hexagonal LaIr₃Ge₂ (P6/mmm), +3% uniaxial strain along [1-100] by MACE-MPA-0 (machine-learned potential) => lowest optical-branch frequency at the BZ center (negative for an imaginary mode) 44.96 cm⁻¹
monoclinic PdNi₃GeSi₃ (Pm) by DFT (PBE) => ⟨d⟩ from the Pd site to its 10 NNs 2.620 Å
alpha-SnS (Pnma) by GW (G₀W₀@PBE) => computed Eg 1.26 eV; vs lab value: band gap = 1.05 eV (alpha-SnS, orthorhombic Pnma)
tetragonal ScCd₂ (I4₁/amd), on the lattice of ScZn2 by DFT (PBE) => density of states within about 0.4 eV of the Fermi energy 0.688 states/eV per atom
trigonal barium antimonate (P3̄1m) by DFT (PBEsol) (remark: without LO-TO splitting) => highest Γ-point phonon frequency 643 cm⁻¹
monoclinic Zr₂TiSnTe₈ (P2/m) by PBE+D3(BJ) => density of states within about 0.4 eV of the Fermi energy 0.432 states/eV per atom
MgHgCl4, sheet by HSE06 hybrid DFT => electron affinity 4.27 eV
NaAgHgTe2 (P-4m2) by DFT (PBEsol) (remark: doubtful) => modulus of rigidity (Hill average) 12.53 GPa, Hill-averaged Young's modulus 33.94 GPa, elastic constant C11 58.81 GPa, elastic constant C12 24.20 GPa, elastic constant C13 31.89 GPa, elastic constant C33 56.59 GPa
tetragonal Co₃Pt₂Cu₃ (P4mm), -3% biaxial strain in the (001) plane, other dimensions held by r2SCAN meta-GGA => density of states within about 0.2 eV of the Fermi energy 0.635 states/eV per atom, spin polarization near EF -57.09 %, highest spin moment of any atom 1.995 μ_B
orthorhombic ordered Hf₀.₂₅Ti₀.₇₅Si₂ (Pmm2) by PET-OMAD-S (machine-learned potential) (remark: without LO-TO splitting) => highest Γ-point phonon frequency 459 cm⁻¹
tetragonal Sr₂RuTaO₆ (P4/mmm) by MACE-MPA-0 (machine-learned potential) => modulus of rigidity (Hill average) 65.84 GPa, Hill-averaged Young's modulus 173.6 GPa, elastic constant C11 285.0 GPa, elastic constant C12 108.8 GPa, elastic constant C13 106.9 GPa, elastic constant C33 226.6 GPa
orthorhombic MgHgSeTe (Pmm2) by HSE06 hybrid DFT => computed direct gap Eg,dir 1.240 eV
β-beryllia, +2% biaxial strain in the (001) plane by Tersoff (force field) => atomic volume 8.2 Å3/atom; vs lab value: unstrained BeO (P42/mnm): volume = 6.97 Å³/atom (diffraction)
NaTl-type LiZn (Fd-3m) by r2SCAN meta-GGA (remark: without LO-TO splitting) => highest Γ-point phonon frequency 405 cm⁻¹
orthorhombic In₂BSb₃ (Imm2) by DFT (PBE) => formation energy per atom 0.20 eV per atom
orthorhombic PtNiCu₂Al₄ (Pmm2) by DFT (PBE) => distance from platinum to the furthest atom in its first coordination sphere 3.089 Å
cubic BaHg (Pm3̄m) by DFT (PBE) => density of states within about 0.2 eV of the Fermi energy 0.732 states/eV per atom, mean Fermi velocity ⟨vF⟩ 6.343 10⁵ m/s, modulus of rigidity (Hill average) 12.79 GPa, Hill-averaged Young's modulus 32.39 GPa, elastic constant C11 36.78 GPa, elastic constant C12 16.17 GPa
orthorhombic TiNiSi (Pnma), -2% biaxial strain in the (001) plane by DFT (PBE) => distance from nickel to the furthest atom in its first coordination sphere 2.888 Å, εzz (z normal to the (001) plane) 1.433 %
cubic Tl₂WCl₆ (Fm3̄m) by revPBE => computed Eg 0.00 eV
8H-ZnS (P63mc), -4.5% biaxial strain in the (0001) plane by DFT (PBEsol) => a-axis lattice constant 3.617 Å, cell length c 25.53 Å, calculated density 4.474 g/cm^3, average nearest-neighbor distance ⟨dNN⟩ 2.273 Å, shortest S nearest-neighbour distance 2.272 Å, distance from sulfur to the furthest atom in its first coordination sphere 2.297 Å; vs lab value: unstrained ZnS (8H, P63mc): a = 3.82, c = 24.96 Å; unstrained ZnS (wurtzite 2H, P63mc): density = 4.09 g/cm³ (X-ray density)
C15 YIr₂ (Fd3̄m), -1.5% biaxial strain in the (001) plane by MACE-MPA-0 (machine-learned potential) => atomic volume 17.9 Å3/atom; vs lab value: unstrained YIr2 (Fd-3m): volume = 17.58 Å³/atom (diffraction)
orthorhombic ordered Hf₀.₂₅Ti₀.₇₅Si (Pmmm), -2.25% uniaxial strain along [001] by DFT (PBEsol) => a-axis lattice constant 3.698 Å, lattice parameter b 4.307 Å, cell length c 7.435 Å, calculated density 6.093 g/cm^3, average nearest-neighbor distance ⟨dNN⟩ 2.603 Å, shortest Si nearest-neighbour distance 2.573 Å
monoclinic Ca₆AuAl (C2/m) by DFT (PBEsol) => density of states within about 0.2 eV of the Fermi energy 1.015 states/eV per atom
CaCdCl₄, 2D sheet by vdW-DF => valence band maximum below the vacuum level 8.12 eV
zinc-blende silicon carbide, +2% uniaxial strain along [001] by DFT (PBE) => atomic volume 10.7 Å3/atom; vs lab value: unstrained SiC (F-43m): volume = 10.35 Å³/atom (diffraction)
trigonal GeSi₂ (P3̄m1), -1% biaxial strain in the (0001) plane by DFT-LDA => atomic volume 19.9 Å3/atom
Ni2InSb (Fm-3m), at 6 GPa by DFT (PBEsol) => density of states within about 0.2 eV of the Fermi energy 0.485 states/eV per atom, mean Fermi velocity ⟨vF⟩ 4.723 10⁵ m/s
Pt4GeSi3 (Pm), -0.8% uniaxial strain along [010] by WC => density of states within about 0.2 eV of the Fermi energy 0.247 states/eV per atom
SnMoSe₄, 2D sheet, +1.6% uniaxial strain in its plane, at right angles to a shortest lattice vector by DFT (PBE) => a-axis lattice constant 3.421 Å, lattice parameter b 6.795 Å, average nearest-neighbor distance ⟨dNN⟩ 2.595 Å, geometric thickness (center to center of the outermost atoms) 3.358 Å, shortest Se nearest-neighbour distance 2.529 Å, distance from selenium to the furthest atom in its first coordination sphere 2.869 Å
Te3O4 (Pmmm), at 6 GPa by HSE03 => computed direct gap Eg,dir 1.079 eV
trigonal PbGeSi (P3m1) by rev-vdW-DF2 => density of states within about 0.4 eV of the Fermi energy 0.206 states/eV per atom
hexagonal boron phosphide (P6̄m2) by r2SCAN meta-GGA (remark: doubtful: the k-points may have missed a band edge, or a crossing of bands) => directional harmonic mean hole mass ⟨1/mh*⟩⁻¹ 0.379 m₀